Computed values

B5P2As2Sb (R3m)
functional: B3LYP
computed maximum bandgap in the neighbourhood of the Fermi energy: 1.539 eV
computed gap between the highest occupied and lowest unoccupied levels: 1.539 eV

Tl2CdGeSe4 (I-42m, No. 121), neutral germanium-on-selenium antisite (Ge_{Se}), 32-atom cell
functional: DSH
remark: doubtful
computed maximum bandgap in the neighbourhood of the Fermi energy: 0.593 eV
computed gap between the highest occupied and lowest unoccupied levels: 0.593 eV
experiment: undoped Tl2CdGeSe4 (I-42m): band gap 1.52 eV (polycrystal, 300 K, optical absorption)

Y4S3O4 (Amm2, No. 38), neutral vacant yttrium site (Va_{Y}) (site 2 of 3), 33-atom cell
functional: HSE06 hybrid DFT
computed maximum bandgap in the neighbourhood of the Fermi energy: 1.520 eV
computed gap between the highest occupied and lowest unoccupied levels: 0.582 eV
total spin moment ms of the cell: 1 μ_B
maximum site-projected spin moment: 0.175 μ_B

La6IrO12 (R-3, No. 148), neutral vacant oxygen site (Va_{O}) (next to 1 Ir), 38-atom cell
functional: DFT (PBEsol)
computed maximum bandgap in the neighbourhood of the Fermi energy: 1.297 eV
computed gap between the highest occupied and lowest unoccupied levels: 0.000 eV

ScTeI, nanosheet
functional: DFT (PBEsol)
computed maximum bandgap in the neighbourhood of the Fermi energy: 0.629 eV
computed gap between the highest occupied and lowest unoccupied levels: 0.629 eV

ZnV2O6 (C2)
functional: PBEsol0
computed maximum bandgap in the neighbourhood of the Fermi energy: 4.844 eV
computed gap between the highest occupied and lowest unoccupied levels: 4.844 eV
experiment: ZnV2O6 (C2/m): band gap 2.09 eV (powder, diffuse reflectance)

Ge2As2Te5 (P-3m1, No. 164), tellurium-site scandium (Sc_{Te}) (next to 3 As), 1 in 20
functional: HSE06 hybrid DFT
computed maximum bandgap in the neighbourhood of the Fermi energy: 0.226 eV
computed gap between the highest occupied and lowest unoccupied levels: 0.000 eV

alpha-PbO2-type SnO2
functional: HSE06 hybrid DFT
computed maximum bandgap in the neighbourhood of the Fermi energy: 3.139 eV
computed gap between the highest occupied and lowest unoccupied levels: 3.139 eV
experiment: SnO2 (Pbcn): band gap 3.74 eV (film, optical transmission)

scheelite-type LuVO4 (I41/a, No. 88), lutetium-site dysprosium (Dy_{Lu}), 1 in 4
functional: r2SCAN meta-GGA
remark: doubtful
computed maximum bandgap in the neighbourhood of the Fermi energy: 1.365 eV
computed gap between the highest occupied and lowest unoccupied levels: 1.365 eV
experiment: undoped LuVO4 (I41/amd): band gap 3.76 eV (optical absorption)

MnC6N6H8O2 (C2/m), neutral H vacancy (site 2 of 3), 46-atom cell
functional: DD-RSH-CAM
computed maximum bandgap in the neighbourhood of the Fermi energy: 5.531 eV
computed gap between the highest occupied and lowest unoccupied levels: 5.531 eV
total spin moment ms of the cell: 9 μ_B
maximum site-projected spin moment: 4.542 μ_B

1T-TiS2
functional: HSE06+D3(BJ)
computed maximum bandgap in the neighbourhood of the Fermi energy: 0.404 eV
computed gap between the highest occupied and lowest unoccupied levels: 0.404 eV
experiment: band gap 0.2 eV (approximate, degenerate semiconductor)

O1-NiO2 (P-3m1), Sn substituting for Ni, 1 in 9
functional: HSE06+D3(BJ)
computed maximum bandgap in the neighbourhood of the Fermi energy: 2.386 eV
computed gap between the highest occupied and lowest unoccupied levels: 2.386 eV

TiMnO4 (P21/c, No. 14)
functional: DD-RSH-CAM
computed maximum bandgap in the neighbourhood of the Fermi energy: 2.465 eV
computed gap between the highest occupied and lowest unoccupied levels: 2.465 eV
maximum site-projected spin moment: 2.897 μ_B

In6Ga2PtO8 (Fm-3m, No. 225), gallium-site aluminum (Al_{Ga}), 1 in 4
functional: HISS
computed maximum bandgap in the neighbourhood of the Fermi energy: 2.210 eV
computed gap between the highest occupied and lowest unoccupied levels: 2.210 eV

TiSi4C5 (Cm)
functional: HISS
computed maximum bandgap in the neighbourhood of the Fermi energy: 2.677 eV
computed gap between the highest occupied and lowest unoccupied levels: 2.677 eV

Ba2ZnAsSb (P21/m, No. 11), arsenic-site selenium (Se_{As}), 25% Se
functional: r2SCAN meta-GGA
computed maximum bandgap in the neighbourhood of the Fermi energy: 0.623 eV
computed gap between the highest occupied and lowest unoccupied levels: 0.000 eV